First-principles data

formula & symmetry & case & functional & remark & result & expt. \\
\hline
ScTaO₄ & P2₁ & +1.5% (100) biaxial strain & PBEsol & - & longest distance from Ta to its first shell of neighbours 2.176 Å; strain normal to the (100) plane -1.080 % & - \\
TaS & P6̄m2 & - & MS2 & - & formation energy -0.70 eV per atom & - \\
BaMn₉Sn₄ & I4/mcm & - & PBE & - & magnetic moment 1.50 μB per atom & - \\
Sc4InN5 & I4/m & - & optB88-vdW & - & electron effective mass 0.55 electron masses & - \\
HfZr₃O₈ & P4̄2m & -3% (110) biaxial strain & r2SCAN+D3(BJ) & - & energy relative to the unstrained cell 17.62 meV/atom; mean in-plane stress, positive in tension -6.650 GPa & - \\
GeSb₂S₄ & - & 2D sheet, same cell size and shape as GeSb₂Se₄ & rev-vdW-DF2 & - & computed band gap 0.00 eV & - \\
chalcopyrite CuInSe₂ & - & at p = 2 GPa & LDA & - & volume 23.0 Å³ per atom & CuInSe2 (I-42d) at ambient pressure: volume 24.29 Å³/atom (diffraction) \\
GdO & R3m & - & PBEsol & - & magnetic moment 0.00 μB per atom & - \\
FeCoPdNi & Pmmm & (100) plane strained biaxially by +3%, remaining dimensions unchanged & CHGNet 0.3.0 (machine-learned potential) & - & energy relative to the unstrained cell 17.52 meV/atom; mean in-plane stress, positive in tension 7.548 GPa & - \\
InGaN2 & Cm & -0.75% biaxial strain in the (010) plane & GFN1-xTB (tight binding) & - & volume 14.8 Å³ per atom & - \\
La₂PdCuSi₄ & Amm2 & - & PBEsol & - & density of states within about 0.2 eV of the Fermi level 0.445 states/eV per atom & - \\
β-MgCl₂ & P3̄m1 & - & LDA & - & volume 20.7 Å³ per atom & volume 22.68 Å³/atom (diffraction) \\
Li₈SnO₆ & R3̄ & - & PBEsol & - & volume 8.8 Å³ per atom & volume 8.77 Å³/atom (diffraction) \\
In₄P₃As & Amm2 & -1% axial strain in the [001] direction & HSE06@PBE & - & computed smallest direct gap 1.022 eV & - \\
Nb2Ru4CuAl3 & Amm2 & +1.6% biaxial strain in the (010) plane & rSCAN & - & density of states within about 0.2 eV of the Fermi level 0.472 states/eV per atom & - \\
HfTiVN₃ & I4mm & +1% (001) biaxial strain & PBEsol & - & volume 10.0 Å³ per atom & - \\
InGaS₂ & - & 2D sheet, ε_biax = +2% in plane & PBEsol & doubtful & electron affinity 4.47 eV & - \\
Co₃NiSiPb & P3m1 & - & LDA & - & density of states within about 0.2 eV of the Fermi level 1.274 states/eV per atom; spin polarisation near the Fermi level -24.69 %; largest spin moment on one atom 0.365 μB & - \\
HfZrSi₂O₈ & C222 & +1% axial strain in the [100] direction & HSE06@PBE & - & computed band gap 5.48 eV & - \\
rock-salt NaH & - & - & TPSS & - & electron effective mass 0.48 electron masses & - \\
Mo₂SeTe₃ & P3̄m1 & P3̄m1 atomic arrangement with 5% mixed pairs & LDA & - & volume 23.5 Å³ per atom & - \\
WMo & Cmmm & - & WC & - & density of states within about 0.2 eV of the Fermi level 0.539 states/eV per atom; mean Fermi velocity 7.702 10⁵ m/s & - \\
CoNiCu2 & Pmm2 & - & EAM (force field) & - & bulk modulus 132 GPa & - \\
CaLa₃As₃S & P6̄m2 & - & PBEsol & - & electron effective mass 0.60 electron masses & - \\